According to r2SCAN, monoclinic Cs2Sn2SeS2 in C2/m has a r2SCAN gap without the coupling of 0.73 eV. At the r2SCAN level, defect chalcopyrite HgAl2S4 shows a r2SCAN gap without the coupling of 2.49 eV. According to r2SCAN, K2Al2O(OH)6 in Aea2 has a r2SCAN gap without the coupling of 5.26 eV. At the r2SCAN level, triclinic C9H11Cd2NO13 in P-1 shows a r2SCAN gap without the coupling of 3.29 eV. At the r2SCAN level, rhombohedral Al2P2Se6 in R3 shows a r2SCAN gap without the coupling of 0.78 eV. At the r2SCAN level, monoclinic CsNaAgCl3 in P2_1/m shows a r2SCAN gap without the coupling of 3.19 eV. According to r2SCAN, monoclinic Na2ScInS4 in P2/m has a r2SCAN gap without the coupling of 1.79 eV. According to r2SCAN, monoclinic CHKN4O in P2_1/c has a r2SCAN gap without the coupling of 3.99 eV. According to r2SCAN, tetragonal AgGaGeSe4 in I-4 has a r2SCAN gap without the coupling of 1.69 eV. In experiments on Ag0.5Ga0.5Ge0.5Se2 (alloy, I-42d), the band gap is 1.85 eV (optical absorption). According to r2SCAN, triclinic C36H34N2 in P-1 has a r2SCAN gap without the coupling of 2.32 eV. At the r2SCAN level, orthorhombic BaCaMgP2 in Cmc2_1 shows a r2SCAN gap without the coupling of 1.07 eV. According to r2SCAN, tetragonal Zr2FePdBi2 in I-42d has a r2SCAN gap without the coupling of 0.78 eV. According to r2SCAN, triclinic C6H7K2NO9S in P-1 has a r2SCAN gap without the coupling of 2.08 eV. According to r2SCAN, monoclinic C2H4BrN3 in P2_1/c has a r2SCAN gap without the coupling of 4.31 eV. According to r2SCAN, triclinic C11H11NOS2 in P-1 has a r2SCAN gap without the coupling of 2.39 eV. According to r2SCAN, Ag2TiI6O18 in R-3 has a r2SCAN gap without the coupling of 2.64 eV. At the r2SCAN level, monoclinic C6H10Ba2O12S2 in P2_1/m shows a r2SCAN gap without the coupling of 3.95 eV. According to r2SCAN, trigonal BaTiV2O8 in P-3m1 has a r2SCAN gap without the coupling of 2.67 eV. According to r2SCAN, monoclinic C16H12Cl2N2S3 in C2/c has a r2SCAN gap without the coupling of 2.99 eV. At the r2SCAN level, rhombohedral Rb6PbCl8 in R-3 shows a r2SCAN gap without the coupling of 4.94 eV. At the r2SCAN level, monoclinic C6H14ClNO in P2_1 shows a r2SCAN gap without the coupling of 5.74 eV. According to r2SCAN, monoclinic Bi3O3(PO4) in C2/m has a r2SCAN gap without the coupling of 2.79 eV. According to r2SCAN, monoclinic LiCa3Si2N5 in C2/c has a r2SCAN gap without the coupling of 2.86 eV. At the r2SCAN level, 2H-MoTe2 shows a r2SCAN gap without the coupling of 0.89 eV. Experimentally, MoTe2 (P63/mmc) has a band gap of 1.0 eV (2H). According to r2SCAN, orthorhombic SrAlON in Pca2_1 has a r2SCAN gap without the coupling of 2.64 eV. At the r2SCAN level, C12H11Br2HgN3O2 in P-1 shows a r2SCAN gap without the coupling of 1.96 eV. At the r2SCAN level, monoclinic Na2Cu2ThS4 in C2/m shows a r2SCAN gap without the coupling of 1.23 eV. According to r2SCAN, triclinic RbLi4NbO5 in P-1 has a r2SCAN gap without the coupling of 4.47 eV. According to r2SCAN, tetragonal La2HfN2Se2 in I4/mmm has a r2SCAN gap without the coupling of 1.19 eV. According to r2SCAN, K2HfS3 in Cmcm has a r2SCAN gap without the coupling of 2.13 eV. According to r2SCAN, cubic carnegieite NaAlSiO4 has a r2SCAN gap without the coupling of 5.18 eV. According to r2SCAN, tetragonal CsBa2Nb3O10 in P4/mmm has a r2SCAN gap without the coupling of 1.89 eV. When it is measured, the optical gap is 3.25 eV (with about 10% of Ba₃Nb₅O₁₅ in the sample, at an unstated temperature, by diffuse reflectance, on a powder).